First-principles data

FeRuBi₂O₆ (#146) was studied in LDA, where its mean atomic volume equals 11.7 Å³ per atom.
Within CHGNet 0.3.0 (machine-learned potential), Ga₂RhLi (#225) is found to have a mean atomic volume of 14.2 Å³ per atom. When it is measured, the volume is 13.55 Å³/atom (diffraction).
Within LDA, wurtzite AlN (P63mc) is found to have a theoretical minimum vertical band gap of 4.611 eV. Measurements on it find a band gap of 6.2 eV (wurtzite, 300 K, direct).
HfSSe (#156) (uniaxially strained by -4.5% along [0001]) was studied in HSE06@PBE, where its theoretical band-gap energy equals 1.19 eV.
Within PBEsol, Zn₇S₄Se₃ (#160) is found to have an effective mass of electrons of 0.14 m0.
TaCd3 (Pm-3m) (-0.5% biaxial strain in the (001) plane) was studied in PET-OMat-S (machine-learned potential), where its mean atomic volume equals 19.8 Å³ per atom.
AlInCuMn (#99) was studied in PBE, where its mean atomic volume equals 15.3 Å³ per atom.
Within PBE+U, WNbCo₂O₈ (#12) is found to have a largest atomic spin magnetic moment of 2.920 Bohr magnetons.
Within PBEsol, Nb₅TaAsP₅ (#8) ((010) plane strained biaxially by +2.25%, remaining dimensions unchanged) is found to have a strain energy of 20.70 meV per atom and an average in-plane stress (tensile positive) of 9.116 GPa.
Within r²SCAN, MoW₃O₁₂ (#38) (uniaxially strained by +2.4% along [010]) is found to have a stress along the uniaxial loading direction (positive for tension) of 5.452 GPa.
CdZn3O4 (Cm) was studied in PBE0@PBE, where its theoretical minimum vertical band gap equals 2.707 eV. In experiments on CdZn3O4 (alloy, P63mc), the band gap is 2.46 eV (film, near-band-edge luminescence).
AlYN₂ (#156) was studied in LDA, where its theoretical band-gap energy equals 1.87 eV.
Within PBEsol, PtZrPb₃O₇ (#107) is found to have a theoretical band-gap energy of 0.00 eV.
A sheet of MoSe2 (+1% biaxial strain in its plane) was studied in CHGNet 0.3.0 (machine-learned potential), where its strain energy equals 2.131 meV per atom and its average in-plane stress σ2D (+ tensile, − compressive) equals 1.062 N/m.
Within PW91, GaInSc₂O₆ (#146) (+0.5% equibiaxial strain in (0001)) (remark: doubtful) is found to have a hole conductivity effective mass (directional harmonic mean) of 2.658 m0.
Cd₂STe (#156) (+0.75% equibiaxial strain in (0001)) was studied in PBEsol, where its lattice parameter a equals 4.370 Å, its unit cell dimension c equals 7.079 Å, its ρ_calc equals 5.453 g/cm^3, its mean nearest-neighbour (NN) spacing equals 2.598 Å, its minimum first-shell coordination distance d_min of Cd equals 2.517 Å and its maximum first-shell Cd–neighbour separation r_max equals 2.806 Å.
Within PBEsol, Zn₃CdSe₄ (#6) is found to have a ρ_calc of 5.467 g/cm^3, a mean nearest-neighbour (NN) spacing of 2.459 Å, a lattice parameter a of 6.660 Å, a unit-cell parameter b of 4.044 Å, a unit cell dimension c of 7.042 Å and a β (conventional cell) of 90.06 °.
Within PBEsol, In₇N₂P₃As₂ (#8) ((010) plane strained biaxially by -1.5%, remaining dimensions unchanged) is found to have a mean nearest-neighbour (NN) spacing of 2.364 Å, a minimum first-shell coordination distance d_min of As of 2.562 Å and a maximum first-shell As–neighbour separation r_max of 2.607 Å.
ZrTe₂ (zirconium ditelluride) (#164) ((0001) plane strained biaxially by +2.25%, remaining dimensions unchanged) was studied in PBE+D3(BJ), where its DOS within ~0.2 eV of EF equals 0.314 states/eV per atom, its average Fermi velocity equals 4.688 10⁵ m/s, its strain energy equals 7.606 meV per atom and its average in-plane stress (tensile positive) equals 1.838 GPa.
Li2TaSbO6 (R-3) was studied in PBE+U, where its effective mass of electrons equals 0.63 m0.
Within GLLB-SC, Cs₂O (cesium oxide) (#166) (remark: doubtful) is found to have a hole conductivity effective mass (directional harmonic mean) of 3.477 m0.
cubic cesium lead bromide (uniaxially strained by -0.8% along [111]) was studied in r²SCAN, where its theoretical minimum vertical band gap equals 2.026 eV.
Within MACE-MPA-0 (machine-learned potential), In₂O₃ (indium oxide) (#62) is found to have a mean atomic volume of 12.4 Å³ per atom. In experiments on In2O3 (R-3c), the volume is 12.61 Å³/atom (diffraction).
Within r²SCAN, rhombohedral double perovskite TaBiBa₂O₆ (-2% equibiaxial strain in (0001)) is found to have an effective mass of electrons of 0.51 m0.